PBEsol gives Ta2O5 in Cmmm, #65 (+2.4% strain applied along the [010] axis) a volume of 14.0 Å³/atom. In the lab, unstrained Ta2O5 (Pmmm) shows a volume of 12.73 Å³/atom (diffraction).

PBEsol predicts that FeMnF4 in Cmmm, #65 has a volume of 12.4 Å³/atom.

PET-OMat-S (machine-learned potential) gives BaPbSn2O6 in Amm2 (-3% biaxial strain in the (100) plane) a volume of 13.9 Å³/atom.

PBEsol gives RhCo in R-3m (at 4 GPa) a volume of 12.1 Å³/atom.

PBEsol gives ZnBeS2 in R3m, #160 (+1% isotropic strain within the (0001) plane) a volume of 16.9 Å³/atom.

WC gives Ti3ZrN4 in C2/m, #12 (-0.75% strain applied along the [001] axis) a volume of 10.0 Å³/atom.

PBEsol predicts that NiPtRu2 in P3m1, #156 (-1.5% isotropic strain within the (0001) plane) has a volume of 12.9 Å³/atom.

PBE predicts that Pt4MnMg in I4/mcm, #140 has a volume of 16.2 Å³/atom.

PBEsol gives NbHfCN in P2/m, #10 a volume of 11.3 Å³/atom.

PBEsol gives GaAlPAs in P3m1 a volume of 21.5 Å³/atom.

LDA gives rock-salt BaS in Fm-3m, #225 a volume of 31.0 Å³/atom. In the lab, it shows a volume of 32.58 Å³/atom (diffraction).

PET-OMat-S (machine-learned potential) predicts that α-PbO2-type SiO2 has a volume of 7.9 Å³/atom. As measured, SiO2 (P3221) has a volume of 12.55 Å³/atom (diffraction).

PBEsol predicts that Al2AsSb in R3m has a volume of 25.9 Å³/atom.

GFN1-xTB (tight binding) predicts that SbB7N8 in Amm2, #38 has a volume of 10.4 Å³/atom.

r²SCAN predicts that SnGe2Se3 in P4/mmm, #123 has a volume of 24.0 Å³/atom.

PBEsol gives PdMnF4 in Cmmm, #65 (ferromagnetic (010) sheets with alternating magnetization) a volume of 13.2 Å³/atom.

PBE+D3(BJ) gives SnCdCa2F8 in P4mm, #99 a volume of 15.0 Å³/atom.

PBEsol gives SiGe in P-6m2, #187 a volume of 21.3 Å³/atom.

SevenNet-l3i5 (machine-learned potential) gives Co7Mo3Nb2Ta in R3m, #160 a volume of 13.2 Å³/atom.

PET-MAD-S 1.6 (machine-learned potential) gives TiNb3Al2C2 in P3m1 a volume of 14.3 Å³/atom.

PBE gives Ni3Y2PCl in R3m, #160 (+2% strain applied along the [0001] axis) a volume of 17.7 Å³/atom.

SevenNet-l3i5 (machine-learned potential) predicts that vacancy-ordered double perovskite HfRb2I6 has a volume of 45.9 Å³/atom.

vdW-DF-cx predicts that K3Sb in P63/mmc (at 3 GPa) has a volume of 36.0 Å³/atom. In the lab, K3Sb (P63/mmc) at ambient pressure shows a volume of 42.02 Å³/atom (diffraction).

PBEsol gives ZnMgO2 in C2/m, #12 (under 10 GPa) a volume of 9.1 Å³/atom.

r²SCAN predicts that AlOsBa2O6 in Fm-3m, #225 (remark: not the ground state) has a volume of 12.4 Å³/atom.

PBE predicts that NbBiSr2O6 in P4/mmm, #123 has a volume of 15.6 Å³/atom.

PET-OMat-S+D3(BJ) (machine-learned potential) predicts that TiSnBa2O6 in Fm-3m, #225 (under 5 GPa) has a volume of 13.2 Å³/atom.

Tersoff (force field) predicts that Ge3Si2 in R-3m, #166 has a volume of 21.5 Å³/atom.

PBEsol gives TiPbSr2O6 in P4mm, #99 (-0.5% strain applied along the [100] axis) a volume of 14.1 Å³/atom.

PBE predicts that cubic double perovskite BiNaCs2I6 has a volume of 49.1 Å³/atom.

MACE-MPA-0 (machine-learned potential) predicts that InSc2Y2N5 in I4mm, #107 (+2% isotropic strain within the (001) plane) has a volume of 13.6 Å³/atom.

PET-OMat-S (machine-learned potential) gives MoNb7N8 in Pmm2, #25 (-0.8% isotropic strain within the (010) plane) a volume of 10.7 Å³/atom.